| Compound | Symmetry | System | Theory | Remark | Result | observed |
|---|---|---|---|---|---|---|
| TlPS3 | Immm | - | PET-OMat-S (machine-learned potential) | - | volume 27.8 Å³/atom | volume = 24.65 Å³/atom (diffraction) |
| CsZnP | P-6m2 | -2.4% axial strain in the [1-100] direction | r²SCAN | doubtful | mean electron effective mass 0.58 m_e | - |
| Ba2FeCoO6 | Fm-3m | - | MACE-MPA-0 (machine-learned potential) | - | lowest optical phonon at the zone centre (negative if imaginary) -272.1 cm⁻¹ | - |
| RbKCdO2 | I4mm | - | revTPSS | - | hole mass (harmonic mean over directions) 2.163 m_e | - |
| NiGe3S4 | Pmmm | - | MACE-MPA-0 (machine-learned potential) | without LO-TO splitting | highest zone-center phonon frequency 242 cm-1 | - |
| rhodplumsite (Rh3Pb2S2) | - | (0001) plane strained biaxially by -1.6% | r²SCAN | - | lattice constant a 5.657 Å; lattice constant c 14.16 Å; density 9.991 g/cm³; mean distance to the nearest neighbour 2.469 Å; shortest distance from Rh to its first shell of neighbours 2.317 Å; longest distance from Rh to its first shell of neighbours 2.317 Å | unstrained Rh3Pb2S2 (R-3m): a = 5.696 Å (293 K, X-ray diffraction); unstrained Rh3Pb2S2 (rhombohedral, R-3m): density = 10.01 g/cm³ (directly measured) |
| Y5CoAg4 | P4/mmm | - | r²SCAN | - | volume 23.0 Å³/atom | - |
| KrF3 | P21/c | - | r2SCAN+D3(BJ) | - | shortest distance from F to its first shell of neighbours 1.868 Å; longest distance from F to its first shell of neighbours 1.901 Å | - |
| Ag6CdIn | P4/mmm | - | r²SCAN | - | formation energy -0.05 eV/atom | - |
| In3GaAl2As6 | Cm | - | PBEsol | - | lowest optical phonon at the zone centre (negative if imaginary) 44.01 cm⁻¹; onset of strong absorption (10 per μm) 1.756 eV; reflectance at 589 nm 42.61 %; refractive index at 589 nm 4.343; extinction coefficient at 589 nm 1.312; refractive index at 193 nm 0.995 | - |
| Mn5Co6Ge | Immm | +2% uniaxial strain along [001] | PET-OMat-S (machine-learned potential) | - | volume 11.6 Å³/atom | - |
| Hg2Mg3S4Se | R3m | shear strain of +4.5% between the [11-20] and [0001] directions | HSE06 | - | calculated band gap 1.50 eV | - |
| Sc3Ir2Hg3 | P-62m | same cell size and shape as Sc3Ir2Ag3 | HSE06 | - | calculated band gap 0.00 eV | - |
| CoIn | C2/m | - | r²SCAN | - | mean distance from the In site to its 6 nearest neighbours 2.697 Å | - |
| La2Ni3ZnSb4 | P-4m2 | - | PBEsol | - | density of states within about 0.2 eV of the Fermi level 0.400 states/eV per atom | - |
| AgAlSe2 | Amm2 | - | MACE-MPA-0 (machine-learned potential) | - | volume 25.4 Å³/atom | AgAlSe2 (I-42d): volume = 23.83 Å³/atom (diffraction) |
| LaPtGe2Si | I4mm | - | HISS | - | calculated band gap 0.00 eV | - |
| Pb2SeS | P4/mmm | - | TPSS | - | formation energy -0.58 eV/atom | - |
| FeC4O4 | Ibam | - | rev-vdW-DF2 | - | volume 14.0 Å³/atom | - |
| GaAl3SbPAs2 | Amm2 | - | HSE06 | - | calculated band gap 1.30 eV | - |
| NbCo4Ti5 | P4/mmm | same cell size and shape as NbCo4Al5 | PBEsol | - | mean distance to the nearest neighbour 2.495 Å; mean distance from the Ti site to its first shell of neighbours 2.470 Å | - |
| Zr3IrCoNiAl3 | P-62m | - | mBEEF | - | density of states within about 0.4 eV of the Fermi level 0.488 states/eV per atom; energy relative to the P-6 order -0.006 meV/atom | - |
| Sc2AuTl | P4/mmm | - | HSE06 | without LO-TO splitting | highest zone-center phonon frequency 221 cm-1 | - |
| CS2 | P42/mnm | at p = 6 GPa | rVV10 | - | lowest optical phonon at the zone centre (negative if imaginary) 96.75 cm⁻¹ | - |